Ni3Fe2Mn [Amm2, orthorhombic], (010)-oriented surface, 3.4 Å film | HSE06 (remark: doubtful: it includes the strain energy of another functional's geometry) | E_surf: 1.59 J m⁻²
Ir4MnLa2As3 [P-4m2, tetragonal], Ge_As (4-fold site), 1 in 9 | r2SCAN (remark: not the ground state) | lattice constant a: 4.201 Å | cell parameter along the c axis: 10.51 Å | average distance from the dopant site to its 4 nearest neighbors: 2.557 Å | volume change per atom: 0.103 %
SrRbCl3 [P4/mbm, tetragonal] | PBEsol+D3(BJ) | B0: 28 GPa
MnMoWV [F-43m, cubic], neutral antisite vanadium on the Mn sublattice, 32-atom cell, from the pure elements | r2SCAN+rVV10 (remark: doubtful: the cells may be in different spin or electronic states, so their differences needn't come from the stated change) | formation energy: -1.06 eV
HgNaRbF6 [P312, trigonal], (11-20)-oriented surface, 8.8 Å film | r2SCAN+SOC | valence band maximum below the vacuum level: 7.86 eV
wolframite-type indium niobate, Li_In, 1 in 8 | MS1 | cell spin magnetic moment: 2 Bohr magnetons | largest local magnetic moment (spin contribution): 0.650 Bohr magnetons
PdZr2Ge2 [C2/m, monoclinic] | r2SCAN | lattice constant a: 10.39 Å | b-axis length: 4.028 Å | cell parameter along the c axis: 9.700 Å
Sn2Au2SrBa [Imm2, orthorhombic] | PET-MAD-S 1.6 (machine-learned potential) | B0: 45 GPa
Au3V [P63/mmc, hexagonal], (0001)-oriented surface, 6.9 Å film | r2SCAN (remark: not the ground state) | theoretical bandgap energy: 0.00 eV
RuPSe [P21/c], (010) surface, 5.9 Å film | rev-vdW-DF2 (remark: doubtful: it includes the strain energy of another functional's geometry) | E_surf: 1.43 J m⁻²
Cd6SSe5 [Cmmm], neutral Cd vacancy (site 2 of 4), 24-atom cell | MGGAC | average DOS within approximately ±0.4 eV of the Fermi level: 0.530 states/eV per atom
Al2CaTe4 [P4/nbm, tetragonal] | PBEsol | orientationally averaged effective hole mass (harmonic average): 0.449 m₀ | Hill-averaged shear modulus GH: 17.22 GPa | aggregate Young's modulus Y (VRH): 43.54 GPa | second-order elastic constant C11: 42.05 GPa | second-order elastic constant C12: 24.91 GPa
NiCuRuW [Pmmm, orthorhombic] | HSE06 | isotropic aggregate VS: 2.602 km s⁻¹ | Debye temperature (elastic): 372.5 K
Co2RuInC [Cmmm, orthorhombic] | r2SCAN | magnetic moment: 0.35 Bohr magnetons per atom
Pt3Rb2Se4 [Fmmm, orthorhombic] | LAK | theoretical width of the largest electronic gap close to EF: 1.331 eV | theoretical energy gap between occupied and unoccupied states: 1.331 eV
Sn2Au2Sr [P21/m, monoclinic], (010)-oriented surface, 6.9 Å film | HSE06 | theoretical bandgap energy: 0.00 eV
VK2Br6 [C2/m, monoclinic], (001)-oriented surface, 17.8 Å film | HSE06 | E_surf: 0.05 J m⁻²
Sn2Pb3S4Se [I4mm, tetragonal], (110)-oriented surface, 11.7 Å film | BEEF-vdW | valence band maximum below the vacuum level: 4.17 eV
AlGa2NP2 [I-4m2, tetragonal], (100)-oriented surface, 5.5 Å film | HSE06 | theoretical lowest direct band-gap energy E_dir: 1.292 eV
BeBaPH [P3m1, trigonal], (11-20)-oriented surface, 13.9 Å film | HISS | theoretical lowest direct band-gap energy E_dir: 2.742 eV
NbZrB2 [Amm2, orthorhombic], V_Zr^{×}, 28-atom cell, from the pure elements | PBEsol | formation energy: 5.44 eV
Zn3Cu2Sc2 [C2/m, monoclinic], (100)-oriented surface, 8.3 Å film | HSE12s | workfunction: 3.33 eV
CsPbI3 [Cmcm] | PBEsol | ΔHf: -1.20 eV atom⁻¹ [expt.: CsPbI3 (Pnma): formation enthalpy = -538.9 kJ/mol (solution calorimetry in DMSO)]
Ag4Cl2IBr [I-4, tetragonal] | optPBE-vdW | theoretical bandgap energy: 1.22 eV